First-principles data

r2SCAN+rVV10 run on Co4 Ni1 S8 V1 (space group R3m), (0001) plane strained biaxially by +2% finished: largest spin moment on one atom = 2.188 μB
DFT-PBEsol run on Cl6 Li1 Os1 (space group R-3) (remark: doubtful: two programs disagree under PBEsol) finished: largest spin moment on one atom = 1.425 μB
rVV10 run on CoC4N2H4Br2 (space group Cmmm) finished: largest spin moment on one atom = 0.860 μB
hybrid DFT (HSE06) run on Co1 O6 Sr2 W1 (space group Fm-3m), (001) plane strained biaxially by +1.6% finished: largest spin moment on one atom = 2.715 μB; vs measured: unstrained Co1 O6 Sr2 W1 (P21/c): ordered moment = 2.35 μB (powder, for Co, 4 K, neutron diffraction)